DFT results

tetragonal potassium copper fluoride (I4/mcm)
functional: r2SCAN+U
average volume per atom: 13.3 A^3/atom
experimental value: volume = 13.48 Å³/atom (diffraction)

RbCuHfSe3 (P21/m)
functional: r2SCAN+rVV10
average volume per atom: 25.6 A^3/atom

MnNiSb2 (P-3m1)
functional: r²SCAN
average volume per atom: 19.3 A^3/atom

Cs2Pd3Po4 (Fmmm)
functional: r2SCAN+rVV10
average volume per atom: 34.3 A^3/atom

Na4TlCl5 (Immm)
functional: r2SCAN+rVV10
average volume per atom: 24.1 A^3/atom

BaIn4Sn3 (P4/mmm)
functional: r²SCAN
average volume per atom: 30.9 A^3/atom

RbMgVI6 (C2)
functional: r2SCAN+U+rVV10
average volume per atom: 41.2 A^3/atom

Ca5MgCl12 (C2/m)
functional: r2SCAN+rVV10
average volume per atom: 26.5 A^3/atom

La2MnNi3P4 (P-4m2)
functional: r²SCAN
average volume per atom: 16.0 A^3/atom

scheelite-type yttrium arsenate (I41/a)
functional: r²SCAN
average volume per atom: 11.7 A^3/atom
experimental value: YAsO4 (I41/amd): volume = 12.40 Å³/atom (diffraction)

Ag3CrS4 (I-42m)
functional: r²SCAN
average volume per atom: 21.8 A^3/atom

Fe3Ni2 (Immm)
functional: r²SCAN
average volume per atom: 11.4 A^3/atom

C22H30N12NiO8 (P-1)
functional: r2SCAN+rVV10
average volume per atom: 8.9 A^3/atom

TiNbGa2 (Amm2)
functional: r²SCAN
average volume per atom: 16.3 A^3/atom

TlCuFeF6 (C2)
functional: r2SCAN+U
average volume per atom: 16.5 A^3/atom

HfNbRh6 (P4/mmm)
functional: r²SCAN
average volume per atom: 14.7 A^3/atom

Na3Mn3TaSe8 (R-3m)
functional: r²SCAN
average volume per atom: 23.0 A^3/atom

BaSrMnS3 (Cmcm)
functional: r2SCAN+rVV10
average volume per atom: 26.7 A^3/atom

CaMn2Bi2 (P21/m)
functional: r²SCAN
average volume per atom: 26.5 A^3/atom

MnGa2I2Cl6 (C2/m)
functional: r2SCAN+U+rVV10
average volume per atom: 29.8 A^3/atom

Sr8Cu8O17 (C2/m)
functional: r²SCAN
average volume per atom: 13.0 A^3/atom

Ba8Pd2In3 (C2/m)
functional: r²SCAN
average volume per atom: 41.3 A^3/atom

Mg2CrV3O8 (R-3)
functional: r2SCAN+U
average volume per atom: 10.6 A^3/atom

Pt6SnTe2 (I4mm)
functional: r²SCAN
average volume per atom: 19.1 A^3/atom